| formula | symmetry | case | theory | remark | maximum zone-center phonon frequency (no LO-TO splitting) [cm-1] | expt. |
|---|---|---|---|---|---|---|
| trigonal Pb₃Si₂Sn₃ | P3m1 | - | r2SCAN meta-GGA | without LO-TO splitting | 408 | - |
| tetragonal iron palladium | I4₁/amd | - | DFT (PBEsol) | without LO-TO splitting | 230 | - |
| monoclinic AgGeS₂Se | C2/m | biaxially strained by -1.5% in the (001) plane | r²SCAN+D3(BJ) | without LO-TO splitting | 412 | - |
| hexagonal dicobalt silicide | P6̄2m | - | r2SCAN meta-GGA | without LO-TO splitting | 525 | - |
| hexagonal quicklime | P6₃mc | - | r²SCAN+rVV10 | without LO-TO splitting | 484 | CaO (Fm-3m): highest zone-centre phonon 311 cm⁻¹ |
| rhombohedral Ca₂Cl₆CsIn | R3 | - | MACE-MPA-0 (machine-learned potential) | without LO-TO splitting | 242 | - |
| rhombohedral ordered In₀.₅Al₀.₅N | R3̄m | pressure: 3 GPa | r2SCAN meta-GGA | without LO-TO splitting | 647 | - |
| rhombohedral CGaV₂ | R3m | - | HSE06 hybrid DFT | without LO-TO splitting | 710 | - |